1. AuI in P42/ncm, No. 138: MACE-MPA-0 (a learned potential that was trained on PBE), at its own relaxed structure and not DFT's cell volume per atom 39.5 Å³/atom [measured: volume 32.48 Å³/atom (diffraction)]
2. hcp Tc in P63/mmc, No. 194: PBE0 cell volume per atom 13.9 Å³/atom [measured: volume 14.30 Å³/atom (diffraction)]
3. tetragonal KN3: DFT-r2SCAN cell volume per atom 16.3 Å³/atom [measured: volume 16.62 Å³/atom (diffraction)]
4. antifluorite Na2Se in Fm-3m: PBE+D3 cell volume per atom 25.1 Å³/atom [measured: volume 26.31 Å³/atom (diffraction)]
5. BaY2ZnO5 in Pnma: r2SCAN+D4 cell volume per atom 13.7 Å³/atom [measured: volume 13.81 Å³/atom (diffraction)]
6. cotunnite (PbCl2) in Pnma: DFT (LDA) cell volume per atom 24.2 Å³/atom [measured: volume 25.91 Å³/atom (diffraction)]
7. Li3Al2 in R-3m, No. 166: PET-MAD (a learned potential that was trained on r2SCAN), at its own relaxed structure and not DFT's cell volume per atom 16.4 Å³/atom
8. orthorhombic MoO3: r2SCAN0 cell volume per atom 12.9 Å³/atom [measured: volume 12.69 Å³/atom (diffraction)]
9. MgAl2O4 spinel in Fd-3m: LAK cell volume per atom 9.5 Å³/atom [measured: volume 9.87 Å³/atom (diffraction)]
10. SrIn2O4 in Pnma: DFT-PBEsol cell volume per atom 13.2 Å³/atom [measured: volume 13.10 Å³/atom (diffraction)]
11. NaLiHSiB3O8 in P21/c: vdW-DF3-opt2 cell volume per atom 9.8 Å³/atom [measured: volume 9.90 Å³/atom (298 K, diffraction)]
12. pyrite-type SiAs2 in Pa-3, No. 205: vdW-DF2 cell volume per atom 21.7 Å³/atom [measured: volume 18.21 Å³/atom (diffraction)]